How well do first-principles methods describe Y2Si3N4O3 (P-421m)?

### Lattice constant c
| source | value | notes |
|---|---|---|
| DFT-PBE | 4.94 Å | calculated |
| DFT-PBEsol | 4.883 Å | calculated |
| measured | 4.92 Å | - |
| measured | 4.911 Å | time-of-flight neutron powder diffraction |

### Lattice constant a
| source | value | notes |
|---|---|---|
| DFT-PBEsol | 7.58 Å | calculated |
| DFT-PBE | 7.639 Å | calculated |
| measured | 7.599 Å | time-of-flight neutron powder diffraction |